| compound | symmetry | system | method | result | experiment |
|---|---|---|---|---|---|
| silver tetracyanoborate | P-43m | at 3 gigapascals | DFT-HSE06 | lattice constant a 5.645 angstrom; ρ 2.057 g/cm^3; average nearest-neighbor distance 1.292 angstrom; d_min(B–first shell) 1.563 angstrom; first-shell B bond distance (max.) 1.563 angstrom; volumetric change -7.006 % | AgBC4N4 (P-43m) at ambient pressure: a = 5.732 Å (single crystal, single-crystal X-ray diffraction); AgBC4N4 (cubic, P-43m) at ambient pressure: density = 1.964 g/cm³ (X-ray density) |
| Ti2WAl2 | C2/m | at 15 GPa | DFT-r2SCAN | lattice constant a 12.59 angstrom; b 4.334 angstrom; lattice constant c 2.732 angstrom; ρ 7.586 g/cm^3; average nearest-neighbor distance 2.586 angstrom; d_min(Ti–first shell) 2.619 angstrom | - |
| Mg3S2Te | P-3m1 | -2% strain applied along the [11-20] axis | DFT-HSE06 | lattice constant a 3.843 angstrom; lattice constant c 18.96 angstrom; ρ 3.672 g/cm^3; average nearest-neighbor distance 2.683 angstrom; d_min(Mg–first shell) 2.629 angstrom; first-shell Mg bond distance (max.) 2.868 angstrom | - |
| IrCo7 | Fm-3m | - | DFT-r2SCAN | lattice constant a 7.169 angstrom; ρ 10.90 g/cm^3; average nearest-neighbor distance 2.535 angstrom | - |